Simulation summary

* In2O3 (R-3): BLYP+D3(BJ) volume 14.1 Å3/atom; vs experiment: In2O3 (R-3c): volume 12.61 Å³/atom (diffraction)
* Sr$_7$CaTi$_8$O$_{24}$ (Pm-3m), (111) in-plane biaxial strain of -0.5%: GGA-PBE volume 12.1 Å3/atom
* CdIn$_2$Se$_2$Te$_2$ (C2), +1.5% strain applied along the [100] axis: PBEsol+D3(BJ) volume 30.3 Å3/atom
* TiWCo$_6$ (P4/mmm): MACE-MPA-0 (machine-learned potential) volume 11.7 Å3/atom
* WMo (Cmmm), (010) in-plane biaxial strain of +4.5%: DFT-LDA volume 16.1 Å3/atom
* cubic CaTiO$_3$ (Pm-3m), pressurized to 2.5 GPa: GGA-PBEsol volume 11.2 Å3/atom; vs experiment: CaTiO3 (Pnma) at ambient pressure: volume 11.18 Å³/atom (298 K, diffraction)
* In$_2$AsSb (P-4m2): GGA-PBE volume 33.0 Å3/atom
* Nb$_2$WMoSe$_8$ (Imm2): DFT-LDA volume 20.5 Å3/atom
* VInS2Se2 (P-6m2): PBE+D3(BJ) volume 20.0 Å3/atom
* purple plague (AuAl2) (Fm-3m): SevenNet-0 (machine-learned potential) volume 18.6 Å3/atom; vs experiment: volume 18.00 Å³/atom (diffraction)
* Sc$_2$O$_2$Se (I4/mmm): rSCAN volume 14.8 Å3/atom
* rock-salt SnSe: GGA-PBEsol volume 26.2 Å3/atom; vs experiment: volume 27.27 Å³/atom (diffraction)